Simulation summary

[HSE06@PBE] Al2 Ga1 N1 P2 (100) surface (I-4m2), film thickness 5.5 Å: computed direct band gap = 1.296 eV
[HSE06@PBE] Al1 Ga2 Sb3 (11-20) surface (P3m1), film thickness 8.8 Å: computed direct band gap = 1.507 eV
[HSE06@PBE] Al3 As2 P1 (100) surface (I-4m2), film thickness 6.0 Å: computed direct band gap = 1.211 eV
[HSE06] Al1 N1 (110) surface (F-43m), film thickness 4.7 Å: computed direct band gap = 3.314 eV; vs observed: Al1 N1 (F-43m): smallest direct gap 5.93 eV (film, spectroscopic ellipsometry)
[PBE0@PBE] Ba1 C1 Cl1 N1 S1 (010) surface (P21/m), film thickness 6.9 Å: computed direct band gap = 5.864 eV
[PBE+D3(BJ)] Na1 Sb1 Te2 (R-3m): computed direct band gap = 1.075 eV; vs observed: Na1 Sb1 Te2 (alloy, Fm-3m): band gap 0.47 eV
[HSE06@PBE] BN (P-6m2), sheet, 1 layer: computed direct band gap = 6.136 eV; vs observed: BN (hexagonal (h-BN), P63/mmc): smallest direct gap 6.45 eV (film, doped, 300 K, photocurrent excitation spectroscopy)
[RPBE] O4 Si1 Sn1 (100) surface (I-4), film thickness 10.5 Å: computed direct band gap = 2.717 eV
[HSE06@PBE] Se2 Sn1 Sr1 (R-3m): computed direct band gap = 1.618 eV
[HSE06@PBE] HfSiO4 (P21/c), (001) surface, 5.0 Å film: computed direct band gap = 5.045 eV
[WC] As4 Ga5 P1 (11-20) surface (R3m), film thickness 4.0 Å: computed direct band gap = 1.911 eV; vs observed: GaP0.2As0.8 (alloy, F-43m): band gap 1.67 eV (polycrystal, 1e+17 carriers per cm³, 300 K, direct, electroreflectance)
[PBEsol] As4 Ga5 Sb1 (100) surface (Imm2), film thickness 8.1 Å: computed direct band gap = 0.888 eV
[revPBE] Li2 Nb1 O6 Ta1 (11-20) surface (R-3), film thickness 10.4 Å (remark: doubtful: the cells may differ in a second way, such as a distortion that only some of them made, so their differences needn't come from the stated change): computed direct band gap = 3.177 eV
[HSE06@PBE] monoclinic In2Ge2O7 (110) surface, film thickness 15.9 Å: computed direct band gap = 3.307 eV; vs observed: bulk In2Ge2O7 (C2/m): band gap 4.43 eV
[HSE06@PBE] B2 N1 P1 (11-20) surface (P3m1), film thickness 8.6 Å: computed direct band gap = 1.646 eV
[PBE0@PBE] BaLaGaO4 (I4mm), (100) surface, 4.0 Å film: computed direct band gap = 4.749 eV
[HSE06@PBE] wurtzite MgTe (P63mc): computed direct band gap = 3.239 eV; vs observed: band gap 3.49 eV (β, wurtzite, direct)
[HSE06@PBE] Cd1 Cl4 Zn1 (C2/m), 2D slab, 1L nanosheet: computed direct band gap = 5.468 eV
[PBE] Cd2 Mg1 O3 (11-20) surface (P3m1), film thickness 7.0 Å: computed direct band gap = 1.171 eV
[HSE06@PBE] C1 Cs1 N1 S1 (100) surface (Pnma), film thickness 12.3 Å: computed direct band gap = 5.179 eV
[LDA] CaZrO3 (P3m1): computed direct band gap = 3.619 eV
[PBE0@PBE] CsReN2F2 (C2/c), (001) surface, 12.2 Å film: computed direct band gap = 3.204 eV
[LDA] AlH3 (Pnnm): computed direct band gap = 3.000 eV; vs observed: AlH3 (R-3c): optical gap 3.72 eV (powder, UV-vis diffuse reflectance absorption edge)
[HSE06] ferroelectric LiTaO3: computed direct band gap = 5.392 eV; vs observed: smallest direct gap 4.9 eV (298 K)